Formula, Symmetry, System, observed, Functional, Ionization energy [eV]
TlInP2, R3m, "(11-20) surface, 10.7 Å film", -, PBE+D3(BJ), 5.16
AuGaSTe, R3m, "(11-20) surface, 8.5 Å film", -, MS2, 5.41
AlGaInP3, P3m1, "(11-20) face, 5.9 Å slab", -, DFT (PBE), 5.39
zinc blende aluminium antimonide, -, "(110) face, 6.5 Å slab", ionisation energy 5.22 eV ((110) face), HSE06 hybrid DFT, 5.36
HfSiC2, R3m, "(11-20) face, 9.9 Å slab", -, rev-vdW-DF2, 3.90
Al2NP, P3m1, "(11-20) face, 6.9 Å slab", -, DFT (PBEsol), 5.30
hexagonal Na3Sb, P63/mmc, "(0001) surface, 4.8 Å film", "Na3Sb (P63/mmc): ionisation energy 3.1 eV (film, photoelectric threshold energy, photoemission threshold)", DFT (PBE), 2.77
rhombohedral Sb, R-3m, "(11-20) surface, 6.6 Å film", -, PBEsol+D3(BJ), 4.62